HSE06 run on tetragonal BaMoSe4 (No. 88) finished: theoretical smallest valence-to-conduction band gap at the same k-point = 1.317 eV
PBEsol run on orthorhombic Ag2SnTiTe4 (No. 42) (remark: doubtful: the gap is so narrow that the bands may be crossed or inverted) finished: theoretical smallest valence-to-conduction band gap at the same k-point = 0.356 eV
PBEsol run on rhombohedral ordered Hg0.25Zn0.75S (No. 160) finished: theoretical smallest valence-to-conduction band gap at the same k-point = 0.785 eV
GW (G0W0@r2SCAN) run on tetragonal SrCuSeF (No. 129) finished: theoretical smallest valence-to-conduction band gap at the same k-point = 2.429 eV; vs experiment: SrCuSeF (P4/nmm): optical gap = 2.8 eV (at an unstated temperature, by optical transmission, on a film)